Calculated properties

According to DFT (r2SCAN), RaSr₃ (Fm3̄m) has a density of 3.40 g/cm³ and a states at Fermi level of 1.21 per eV per atom.

At the r²SCAN, of the electrons alone, at long wavelengths level, CsSbF₆ (R3̄) shows a birefringence of 0.013 and a refractive index of 1.449. Measurements on CsSbF6 (R-3) find a refractive index of 1.406 (powder, at 589 nm, along c, grain immersion in white light).

At the DFT (r2SCAN) level, elpasolite-type K2NaGaF6 (Fm-3m) shows a highest zone-centre line's slope with pressure of 9.74 cm⁻¹ per GPa, a highest zone-centre line's Grüneisen parameter of 0.91, a highest Raman-active line's slope with pressure of 9.74 cm⁻¹ per GPa, a least Grüneisen parameter of a zone-centre line above 50 cm⁻¹ of 0.44, a bulk modulus under hydrostatic pressure of 52 GPa and a highest vibration at Γ, without the longitudinal shift of 559 cm⁻¹.

At the an optimally tuned hybrid with spin-orbit coupling level, K₂PdP₂ (Cmcm) shows a theoretical band gap of 1.9 eV.

At the hybrid DFT (HSE06) level, CdGeO₃ (P3̄1c) shows a volume of 11 Å³ per atom. As measured, CdGeO3 (C2/c) has a volume of 13.41 Å³/atom (diffraction).

According to r²SCAN+rVV10, Rb2Cd3 (P-3) has a magnetic moment of 0.0 μB per atom.

At the DFT (r2SCAN) level, K2O2 (Cmce) shows an electron effective mass of 1.24 electron masses.

According to hybrid DFT (HSE06), Ba₂OS (P4/nmm) has a theoretical band gap of 3.2 eV.